DFT (PBEsol) predicts that a (110)-oriented slab of MnTiW2 (about 9 Å thick, with Nb for the outermost Ti) has a density of states within about 0.2 eV of the Fermi level of 0.884 states/eV per atom, a spin polarisation near the Fermi level of -8.15 % and a largest spin moment on one atom of 1.495 μB.

HISS predicts that cobalt phosphoselenide(0 1 0) [Pca2_1] (11.1 Å film) has a computed band gap of 1.92 eV.

r2SCAN meta-GGA predicts that rock-salt yttrium monosulphide(0 0 1) (16.4 Å film) has a density of states within about 0.2 eV of the Fermi level of 0.394 states/eV per atom.

r2SCAN meta-GGA predicts that cadmium(II) selenide [P4_2/mnm] has a median energy of the optical transitions of 5.180 eV.

r2SCAN meta-GGA predicts that the B_i^0 defect in Ba3LiO9Ta2 [P-3m1] (30-atom cell) has a largest shift of a host atom of 0.810 Å.

r2SCAN meta-GGA predicts that the Ca_Y defect (15-fold site) in Si3Y5 [P6_3/mcm] (10% Ca) has a density of states within about 0.4 eV of the Fermi level of 0.551 states/eV per atom.

r2SCAN meta-GGA predicts that La2MgNbO6(11-20) [R-3] (8.6 Å film) has a mean distance to the nearest neighbour of 2.054 Å, a distance between the film's outermost nuclei of 7.828 Å and a shortest distance between two atoms of 1.890 Å.

r2SCAN meta-GGA predicts that the Te_Se defect (site 1 of 4) in Pb7S3Se4 [Cm] (1 in 12) has a lattice constant a of 7.476 Å, a lattice constant b of 4.319 Å, a lattice constant c of 24.80 Å, a mean distance from the doped site to its 6 nearest neighbours of 3.185 Å and a change in volume per atom of 0.808 %.

HSE06 hybrid DFT gives Ir16NiPt [C2/m] a computed band gap of 0.00 eV.

HSE06 hybrid DFT predicts that CoSiTi [P31m] has a density of states within about 0.4 eV of the Fermi level of 0.333 states/eV per atom.

PET-OMAD-S (machine-learned potential) gives the N_C defect (next to 3 Nb and 1 Si) in C4Nb2SiTa [P3m1] (1 in 16) a substitution energy of -2.15 eV.

M06 gives tetradymite-type Sb2SeTe2 [R-3m] a computed widest gap near the Fermi level of 1.203 eV and a computed gap between filled and empty levels of 1.203 eV. In the lab, it shows a band gap of 0.34 eV (296 K, optical transmission).

DFT (PBEsol) predicts that the (110) surface of PtAu5Ag4 [P4/mmm] (8.1 Å film) (remark: doubtful) has a density of states within about 0.2 eV of the Fermi level of 0.401 states/eV per atom.

DFT (PBEsol) gives a (100)-oriented slab of InPd2Ti2 (about 11 Å thick (on the ordered crystal's own axes), with Ag for the outermost Pd) (remark: doubtful: the cells may be in different spin or electronic states, so their differences needn't come from the stated change) a density of states within about 0.2 eV of the Fermi level of 1.020 states/eV per atom.

r²SCAN+rVV10 predicts that Lu substituting for Sr in scheelite SrWO4 [I41/a] (10% Lu) has a computed widest gap near the Fermi level of 4.610 eV and a computed gap between filled and empty levels of 0.000 eV.

DFT (PBEsol) predicts that Au3InMg2Y3 [Cm] has a density of states within about 0.4 eV of the Fermi level of 0.659 states/eV per atom.

rev-vdW-DF2 gives Al8NiSc2 [P4/mmm] a density of states within about 0.4 eV of the Fermi level of 0.330 states/eV per atom.

BEEF-vdW predicts that the (110) surface of Mg4La5Al [P4/mmm] (8.2 Å film) (remark: doubtful: it includes the strain energy of another functional's geometry) has a surface energy of 0.86 J/m².

r2SCAN meta-GGA gives Ti4Zr(1 1 0) [I4/m] (13.9 Å film) a mean distance to the nearest neighbour of 2.817 Å, a distance between the film's outermost nuclei of 12.84 Å and a shortest distance between two atoms of 2.754 Å.

HSE06 hybrid DFT gives C2SSiTi4(11-20) [P-6m2] (7.7 Å film) a computed band gap of 0.00 eV.

DFT-LDA gives the I_Te defect (site 1 of 2) in As2Sc6SeTe3 [P-1] (1 in 9) (remark: doubtful: it includes the strain energy of another functional's geometry) a substitution energy of 0.39 eV.

DFT (PBEsol) gives Cd4HgSeTe4 [P1] a computed band gap of 0.27 eV.

HSE06 hybrid DFT predicts that the V_Sb^0 defect (site 3 of 3) in CaPd3Sb4Sr2 [P-4m2] (30-atom cell, from the pure elements) (remark: doubtful: it includes the strain energy of another functional's geometry) has a defect formation energy of 1.57 eV.

r²SCAN+SOC predicts that Nb3Ti(1 1 0) [Fm-3m] (4.6 Å film) has a work function of 4.45 eV.